Simulation summary

Task: estimate the r2SCAN result for a neutral La vacancy in CaLaN4 (C2) (24-atom cell, from the pure elements).
Answer: formation energy 4.4 eV

Experimentally, Pd2OCl2 (I41/amd) has a = 6.313, c = 9.872 Å (cell quoted from ICSD 61333).
Task: estimate the r2SCAN result for Pd2OCl2 (I4_1/amd, tetragonal).
Answer: lattice constant a 6.368 Å and lattice constant c 9.878 Å